| Compound | Symmetry | Case | Theory | Remark | Result | observed |
|---|---|---|---|---|---|---|
| Y3GaO6 | Cmc21 | at 12 GPa | HSE06 | - | calculated minimum direct energy gap 5.864 eV | Y3GaO6 (Cmc21) at ambient pressure: band gap = 5.49 eV (powder, UV-visible absorption) |
| monoclinic CdSnAsSb | #8 | - | HISS | - | volume per atom 31 A^3/atom | - |
| cubic Ba2ScHfO6 | #225 | - | PBEsol | - | D(E) averaged from about 0.2 eV below to about 0.2 eV above EF 0.716 states/eV per atom | - |
| tetragonal PbGeP2 | #122 | - | HISS | - | calculated minimum direct energy gap 0.595 eV | - |
| monoclinic InGaAs2 | #8 | +1.5% biaxial strain parallel to (001) | HISS | - | calculated minimum direct energy gap 0.987 eV; ΔE vs. the undeformed cell 4.483 meV atom⁻¹; average in-plane stress (tensile positive) 1.876 GPa | unstrained Ga0.5In0.5As (alloy, F-43m): band gap = 0.75 eV |
| cubic AlGa3N4 | #215 | - | PBEsol | - | incompressibility 192 GPa | - |
| orthorhombic YPd | #63 | uniaxial strain ε = +1.2% along [010] | WC | - | D(E) averaged from about 0.2 eV below to about 0.2 eV above EF 0.693 states/eV per atom; Fermi-surface average of vF 4.713 10⁵ m/s | - |
| cubic Ca6TiO8 | #225 | - | PBEsol | - | elastic constant C44 74.19 GPa; isotropic Poisson ratio (VRH) 0.226; polycrystalline longitudinal sound velocity 7.988 km s⁻¹; transverse wave speed cT in a polycrystalline solid 4.751 km s⁻¹; θD^el 654.9 K | - |
| monoclinic TiSnS3Se | #6 | - | r2SCAN+D3(BJ) | - | volume per atom 22 A^3/atom | - |
| orthorhombic perovskite lanthanum gallium oxide | - | - | PET-MAD-S 1.6 (machine-learned potential) | - | volume per atom 12 A^3/atom | volume = 11.74 Å³/atom (diffraction) |
| L21 MnCo2Al | - | - | OFR2 | - | calculated E_gap 0.0 eV | - |
| hexagonal AlNi2In | #194 | - | SevenNet-0 (machine-learned potential) | without LO-TO splitting | top zone-centre optical mode 302 cm⁻¹ | - |